First-principles data

Ba₂CoZnS₄ in P4/mmm
functional: PBEsol
formation energy: -1.17 eV/atom

PbHfO₃ in P4mm
functional: PBEsol
formation energy: -2.65 eV/atom

SrPbRu₂O₆ in P4/mmm
functional: LAK
spin polarisation near the Fermi level: -67.06 %
largest spin moment on one atom: 1.450 μB

CuGaBr4 in C2/m
functional: HSE06
calculated smallest direct gap: 1.799 eV

CsCl-type MgY
functional: PBE
remark: doubtful
mean Fermi velocity: 2.962 10⁵ m/s

Ca₂BiTaO₆ in I4/m
functional: PBE
lattice constant a: 5.834 Å
lattice constant c: 8.475 Å
density: 6.518 g/cm³
mean distance to the nearest neighbour: 2.126 Å
shortest distance from O to its first shell of neighbours: 1.977 Å
longest distance from O to its first shell of neighbours: 2.009 Å

AlB3N4 in P3m1, -2% biaxial strain in the (11-20) plane
functional: PBEsol
calculated band gap: 3.36 eV

CuAu-type InGaAs₂
functional: MACE-MPA-0 (machine-learned potential)
shear modulus (Hill average): 24.59 GPa
Young's modulus (Hill average): 64.31 GPa
elastic constant C11: 93.85 GPa
elastic constant C12: 23.26 GPa
elastic constant C13: 47.07 GPa
elastic constant C33: 79.29 GPa

Mg₂ZnO₃ in I4/mmm, under uniaxial strain of -1.6% in the [100] direction
functional: PBEsol
volume: 9.4 Å³/atom

Ba₂PbWO₆ in I4/m
functional: PBE
calculated band gap: 2.02 eV

AgI in Fm3̄m
functional: PBEsol
remark: without LO-TO splitting
highest zone-center phonon frequency: 67 cm-1
experimental value: AgI (P63mc): highest zone-centre phonon 112 cm⁻¹ (nanostructure, Raman scattering)

Al₃TaO₇ in Cmmm
functional: PBE
density: 5.265 g/cm³
mean distance to the nearest neighbour: 1.894 Å
lattice constant a: 6.319 Å
lattice constant b: 9.813 Å
lattice constant c: 3.804 Å
mean distance from the Al site to its first shell of neighbours: 2.167 Å

Ga₂AlPAs₂ in I4̄m2, biaxial ε∥ = +2%, (001) plane
functional: PBE
remark: without LO-TO splitting
highest zone-center phonon frequency: 365 cm-1

Mg3ZnO4 in Pm-3m, +1.5% shear strain between [001] and [110]
functional: revPBE+U+D4
mean electronic relative permittivity: 3.659
long-wavelength refractive index (mean over directions): 1.913

In₃P₂As in P3m1
functional: PBEsol
lattice constant a: 4.206 Å
lattice constant c: 10.30 Å
density: 5.065 g/cm³
mean distance to the nearest neighbour: 2.559 Å

TiSSe in P3m1
functional: PBE+D3(BJ)
density of states within about 0.2 eV of the Fermi level: 0.290 states/eV per atom

PdNiGe2 in P21/m, +1.5% biaxial strain in the (001) plane
functional: LDA
lattice constant a: 5.590 Å
lattice constant b: 3.519 Å
lattice constant c: 5.831 Å
density: 8.988 g/cm³
mean distance to the nearest neighbour: 2.376 Å
shortest distance from Ni to its first shell of neighbours: 2.311 Å

A15 V₃Si in Pm3̄n, +1% biaxial (111) strain at constant perpendicular cell length
functional: r²SCAN
lowest optical phonon at the zone centre (negative if imaginary): 93.80 cm⁻¹

In₅Sb₄Bi in I4̄m2
functional: HSE03
calculated band gap: 0.00 eV

TaCu5 in P6322
functional: EAM (force field)
remark: without LO-TO splitting
highest zone-center phonon frequency: 275 cm-1

Ti4Pt3NiGe4 in R3m, +1.5% biaxial strain in the (0001) plane
functional: mBJ
remark: doubtful
mean electron effective mass: 2.70 m_e

La₄PbSb₂ in I4̄2d, biaxial ε∥ = +0.8%, (001) plane
functional: PBE
volume: 33.8 Å³/atom

β-Zr₂N₂S
functional: PBE
mean electron effective mass: 0.43 m_e

Cs₂CrGe₃O₉ in P1̄
functional: r²SCAN
largest spin moment on one atom: 2.060 μB

Li₂TaPO₆ in R3̄
functional: SevenNet-0 (machine-learned potential)
remark: without LO-TO splitting
highest zone-center phonon frequency: 950 cm-1

HfZrO₄ in Pmmn, under uniaxial strain of -0.5% in the [100] direction
functional: LDA
volume: 10.7 Å³/atom

HfSn₃O₈ in C222, biaxial ε∥ = -1.5%, (001) plane
functional: PBEsol
volume: 13.7 Å³/atom

AlBNSb in P-6m2
functional: PET-OMAD-S+D3(BJ) (machine-learned potential)
lowest optical phonon at the zone centre (negative if imaginary): -311.7 cm⁻¹

Hf2GeSiO8 in I-4, -2.4% biaxial strain in the (110) plane
functional: PBEsol
volume: 9.6 Å³/atom

NiSi2 in P4/mmm
functional: PET-OMat-S (machine-learned potential)
lowest optical phonon at the zone centre (negative if imaginary): 169.8 cm⁻¹

CdHgTe₂ in P3m1, biaxial ε∥ = -1%, (0001) plane
functional: TPSS
calculated band gap: 0.00 eV

BiPb₂TaO₆ in Fm3̄m
functional: PBEsol
formation energy: -1.69 eV/atom